First-principles data

PET-OMat-S (machine-learned potential) run on AlBNAs (P3m1, #156) (remark: doubtful: it includes the strain energy of another functional's geometry) finished: formation energy from the elements = -0.32 eV atom⁻¹
CHGNet 0.3.0 (machine-learned potential) run on ordered Na0.25Rb0.75H (Pmmm, #47) finished: V/N = 23.5 Å3/atom
MACE-MPA-0+D3(BJ) (machine-learned potential) run on cubic perovskite CsCaF3 (Pm-3m, #221), +2% equibiaxial strain in (001) finished: V/N = 19.5 Å3/atom
MACE-MPA-0 (machine-learned potential) run on AsSe (Fm-3m, #225) finished: Voigt–Reuss–Hill shear modulus = 21.99 GPa, E_Hill = 59.67 GPa, C11 = 166.2 GPa, C12 = 20.98 GPa, C44 = 6.90 GPa, ν_VRH = 0.357; vs lab value: AsSe (amorphous): Young's modulus = 12.96 GPa
PET-OMAD-S (machine-learned potential) run on ordered ZnS0.5Te0.5 (P3m1, #156) finished: C44 = 19.85 GPa, ν_VRH = 0.306, longitudinal wave velocity of the polycrystalline aggregate = 4.282 km/s, polycrystalline transverse sound velocity = 2.264 km/s, elastic-constant Debye temperature TD = 263.0 K
DFT-PBE run on ScPb2TaO6 (Pmm2, #25), under uniaxial strain of -3% in the [100] direction finished: calculated Eg^dir = 2.818 eV
DFT (LDA) run on ordered NiSi0.75Ge0.25 (Pm, #6), -3.6% equibiaxial strain in (010) finished: calculated E_gap = 0.00 eV
GW (G0W0@PBE) run on InAlBN3 (P3m1, #156) finished: calculated E_gap = 1.95 eV
DFT-PBEsol run on GeSe, 2D sheet finished: a-axis lattice constant = 3.943 Å, unit cell dimension b = 4.064 Å, average nearest-neighbor distance ⟨dNN⟩ = 2.503 Å, separation of the outermost nuclei along the surface normal = 2.645 Å, minimum distance from Se to its nearest neighbors = 2.503 Å, longest Se bond length in the first coordination shell = 2.667 Å
DFT-PBE run on ordered Cs0.5Rb0.5Cl0.75Br0.25 (P4mm, #99), (100)-plane biaxial strain: +1.6%, cell clamped out of plane finished: strain energy Es = 1.825 meV/atom, mean in-plane stress (negative in compression) = 0.485 GPa
PET-OMAD-S (machine-learned potential) run on Ru4GeSi3 (R3) finished: V/N = 13.2 Å3/atom
LAK run on CuZnSe2 (R3m, #160), -1% equibiaxial strain in (0001) finished: N(E) within ~0.2 eV of EF = 0.470 states/eV per atom, Fermi velocity averaged over the Fermi surface = 4.421 10⁵ m/s
DFT-PBE run on ordered Pb3Cd0.5Zn0.5Se4 (P2/m, #10) finished: minimum distance from Zn to its nearest neighbors = 2.521 Å, longest Zn bond length in the first coordination shell = 2.521 Å
DFT-PBE run on Hf2ZrCN2 (I4/mmm, #139), -2.4% equibiaxial strain in (001) finished: calculated E_gap = 0.00 eV
DFT-PBEsol run on PbTiO3 (P63/mmc, #194) (remark: doubtful) finished: cell length c = 13.72 Å
LAK run on tetragonal Ruddlesden-Popper Sr3Hf2O7 (I4/mmm, #139) finished: effective mass of electrons = 0.54 mₑ
PBE+D3(BJ) run on PtSSe (P3m1), P3m1 order with 40% unlike pairs finished: N(E) within ~0.4 eV of EF = 0.201 states/eV per atom, E_rel (reference: P3m1 ordering, 60% unlike pairs) = 3.925 meV/atom
PW91 run on Ti5RuAlC3 (R3m) finished: N(E) within ~0.2 eV of EF = 0.429 states/eV per atom
DFT-PBE run on Ti2NbCu3 (P3m1, #156), external pressure of 15 GPa finished: N(E) within ~0.2 eV of EF = 0.962 states/eV per atom
DFT-PBEsol run on ZrSi (P63/mmc, #194) finished: a-axis lattice constant = 3.690 Å, cell length c = 6.802 Å, D_calc = 4.940 g/cm^3, average nearest-neighbor distance ⟨dNN⟩ = 2.726 Å, minimum distance from Si to its nearest neighbors = 2.726 Å, longest Si bond length in the first coordination shell = 2.726 Å; vs lab value: ZrSi (Pnma): density = 5.6 g/cm³
DFT-PBE run on cubic perovskite SrVO3, external pressure of 12 GPa finished: bulk modulus B = 233 GPa
MACE-MPA-0 (machine-learned potential) run on KBaFe4As4 (C2/m, #12) finished: V/N = 19.5 Å3/atom
PBE+D3(BJ) run on 1T'-MoTe2, +3% equibiaxial strain in (001) finished: V/N = 25.1 Å3/atom; vs lab value: unstrained MoTe2 (P63/mmc): volume = 24.96 Å³/atom (diffraction)
DFT-PBEsol run on GdYGe2 (Amm2, #38) finished: a-axis lattice constant = 3.920 Å, unit cell dimension b = 4.274 Å, cell length c = 10.66 Å, D_calc = 7.277 g/cm^3, average nearest-neighbor distance ⟨dNN⟩ = 2.803 Å, minimum distance from Gd to its nearest neighbors = 2.954 Å
SCAN run on Mn2Pt2GaBi (R3m, #160), ferromagnetic configuration (remark: doubtful: it includes the strain energy of another functional's geometry) finished: formation energy from the elements = -0.46 eV atom⁻¹
DFT-r2SCAN run on B1 TiC (remark: doubtful) finished: C11 = 530.8 GPa, ν_VRH = 0.203, longitudinal wave velocity of the polycrystalline aggregate = 10.32 km/s; vs lab value: C11 = 512 GPa (single crystal), Poisson's ratio = 0.191, longitudinal speed of sound = 10.03 km/s (298 K)
PBE+D3(BJ) run on ordered In0.25Ga0.75Te0.5Se0.5 (P3m1, #156), external pressure of 2 GPa finished: a-axis lattice constant = 3.940 Å, cell length c = 15.92 Å, D_calc = 5.717 g/cm^3, average nearest-neighbor distance ⟨dNN⟩ = 2.556 Å, minimum distance from Ga to its nearest neighbors = 2.430 Å, longest Ga bond length in the first coordination shell = 2.631 Å
DFT-PBE run on Y2PtZn (P4/mmm, #123), +0.5% equibiaxial strain in (001) finished: V/N = 22.3 Å3/atom
DFT-PBEsol run on IrMn (P4/mmm), +3% uniaxial strain along [110], other dimensions held (remark: doubtful) finished: largest atomic spin magnetic moment = 1.193 μB
PET-OMAD-S (machine-learned potential) run on ZnSnN2 (R3m, #160), -2% equibiaxial strain in (0001) finished: V/N = 13.1 Å3/atom
DFT-PBE run on ordered Si0.5Ge0.5 (P-6m2, #187), +0.8% equibiaxial strain in (10-10) (remark: without LO-TO splitting) finished: top zone-centre optical mode = 465 cm-1; vs lab value: Si0.5Ge0.5 (diamond-type random alloy, Fd-3m): highest zone-centre phonon = 490 cm⁻¹ (film, 300 K, Raman scattering)
PET-MAD-S 1.6+D3(BJ) (machine-learned potential) run on AlBN2 (P-6m2, #187), external pressure of 8 GPa finished: V/N = 10.5 Å3/atom